[GFN1-xTB (tight binding)] 2H-silicon carbide in #186, -0.75% (10-10) biaxial strain: theoretical band gap = 2.69 eV [expt.: unstrained SiC (2H, P63mc): band gap 3.3 eV (298 K, indirect, approximate)]
[PBE0@PBE] fluorite cadmium fluoride: theoretical band gap = 5.90 eV [expt.: band gap 8.0 eV (approximate)]
[PBEsol] wurtzite zinc oxide, uniaxial strain ε = +2% along [0001]: theoretical band gap = 0.63 eV [expt.: unstrained ZnO (P63mc): band gap 3.2 eV (300 K)]
[PBEsol] L12 Pt3In in Pm-3m, -1.5% biaxial strain in the (001) plane, other dimensions held: theoretical band gap = 0.00 eV [expt.: unstrained Pt3In (Cu3Au type, Pm-3m): band gap 0 eV (a metal, no gap)]
[HSE06@PBE] cubic boron nitride, uniaxial strain ε = +1.5% along [110]: theoretical band gap = 5.65 eV [expt.: unstrained BN (zincblende, F-43m): band gap 6.4 eV (300 K)]
[PBE] TlBiSe2 (thallium bismuth selenide) in #12: theoretical band gap = 0.24 eV
[SCAN] A15 Ta3Au: theoretical band gap = 0.00 eV [expt.: band gap 0 eV (A15, a metal, no gap)]
[HSE03] BeSO4 in I-4: theoretical band gap = 8.70 eV
[B3LYP] InAl2As3 in I-4m2: theoretical band gap = 2.24 eV
[LDA (VWN)] MAX-phase Ti2CGe, uniaxial strain ε = +0.75% along [0001]: theoretical band gap = 0.00 eV [expt.: unstrained Ti2CGe (P63/mmc): band gap 0 eV (a metal, no gap)]
[GW (G0W0@PBE)] ScYAlN3 in #156: theoretical band gap = 1.03 eV
[r²SCAN+rVV10] TiWGe in R3m: theoretical band gap = 0.00 eV